Computed values

Crystal & Space group & Case & Theory & Result & experiment \\
\hline
In3Al2P2Sb3 & R3m & - & r²SCAN & unit cell dimension a 4.346 angstrom; c 53.16 angstrom; ρ$_{calc}$ 4.730 g/cm^3; average nearest-neighbor distance ⟨d$_{NN}$⟩ 2.587 angstrom; distance from aluminum to the closest atom in its first coordination shell 2.362 angstrom; longest center-to-vertex distance in the Al coordination polyhedron 2.666 angstrom & - \\
C20H8Cl2Mn2O8S2 & P-1 & - & r²SCAN+rVV10 & unit cell dimension a 8.087 angstrom; cell parameter along the b axis 8.724 angstrom; ρ$_{calc}$ 1.921 g/cm^3; average nearest-neighbor distance ⟨d$_{NN}$⟩ 1.233 angstrom & a = 8.247, b = 8.872, c = 9.558 Å (single crystal, 133 K, single-crystal X-ray diffraction, on the paper's own axes) \\
Sr2ScNbO6 & Fm-3m & - & HSE & unit cell dimension a 8.084 angstrom; ρ$_{calc}$ 5.143 g/cm^3; average nearest-neighbor distance ⟨d$_{NN}$⟩ 2.156 angstrom & - \\
Hg$_{3}$Cd$_{5}$S$_{8}$ & P3m1 & -1.6% equibiaxial strain in (11$\bar{2}$0) & r²SCAN & unit cell dimension a 4.152 angstrom; c 26.76 angstrom; ρ$_{calc}$ 5.803 g/cm^3; average nearest-neighbor distance ⟨d$_{NN}$⟩ 2.542 angstrom; distance from mercury to the closest atom in its first coordination shell 2.553 angstrom; longest center-to-vertex distance in the Hg coordination polyhedron 2.568 angstrom & - \\
NbPtS2Se2 & Pm & - & r²SCAN+D3(BJ) & unit cell dimension a 5.923 angstrom; cell parameter along the b axis 3.513 angstrom; c 5.931 angstrom; ρ$_{calc}$ 6.865 g/cm^3; average nearest-neighbor distance ⟨d$_{NN}$⟩ 2.456 angstrom; lattice angle β of the conventional cell 90.99 ° & - \\
Ga$_{4}$NPAs$_{2}$ & P$\bar{4}$m2 & - & r²SCAN & unit cell dimension a 3.779 angstrom; c 10.55 angstrom; ρ$_{calc}$ 5.218 g/cm^3; average nearest-neighbor distance ⟨d$_{NN}$⟩ 2.270 angstrom & - \\
Ga6As3P2Sb & Cm & - & r²SCAN & unit cell dimension a 6.945 angstrom; cell parameter along the b axis 12.04 angstrom; c 7.006 angstrom; ρ$_{calc}$ 4.964 g/cm^3; average nearest-neighbor distance ⟨d$_{NN}$⟩ 2.420 angstrom; lattice angle β of the conventional cell 109.2 ° & - \\
Hf4ZrCo5 & P4/mmm & - & r²SCAN & unit cell dimension a 3.169 angstrom; c 15.88 angstrom; ρ$_{calc}$ 11.46 g/cm^3; average nearest-neighbor distance ⟨d$_{NN}$⟩ 2.738 angstrom & - \\